Simulation summary

Formula	Symmetry	Functional	Atomic volume [Å3/atom]	experimental value
NaLi3(SO4)2	P-3	r2SCAN	10.5	-
MgRh2Al	No. 225	r2SCAN	13.8	-
D019 Ti3In	P63/mmc	r2SCAN	18.0	-
BaSr2	Cmcm	r2SCAN	60.0	-
BaBi2Sb	P4/mmm	PBEsol	31.4	-
BaAg2Sb2	No. 129	r2SCAN	27.3	-
ScZr2Sn	P4/mmm	PBE	22.3	-
Mg2MnRh5B2	No. 127	r2SCAN	12.8	-
TaO2(ClO2)	No. 9	r2SCAN+rVV10	14.4	-
Y3Mg3Pt4Au2	No. 164	r2SCAN	19.3	-
Na2BeSi2O6	I-42m	r2SCAN	15.5	Na2BeSi2O6 (Fddd): volume = 11.59 Å³/atom (diffraction)
SrPtIn4	No. 63	r2SCAN	24.6	-
Li2Pt3	No. 166	r2SCAN	14.0	-
CuAl	Pm-3m	r2SCAN	12.9	CuAl (C2/m): volume = 14.03 Å³/atom (diffraction)
RbAu2	No. 227	r2SCAN	23.9	-
Dy5S7	C2/m	r2SCAN	22.7	-
CsPd5BiS2	No. 107	r2SCAN+rVV10	20.4	-
K2CaGe2Te2O12	P-3	HSE06+D3	13.3	-
Mg2SbI	No. 122	PBEsol	35.6	-
NaSi2N3	No. 36	r2SCAN+rVV10	10.5	volume = 10.59 Å³/atom (293 K, diffraction)
SrCO3	R3m	r2SCAN+rVV10	12.5	SrCO3 (Pnma): volume = 12.76 Å³/atom (diffraction)
AsP	R3m	r2SCAN	26.4	-
KLi3(NO3)4	No. 155	r2SCAN	11.1	-
Cd3CrSe4	No. 111	r2SCAN	27.6	-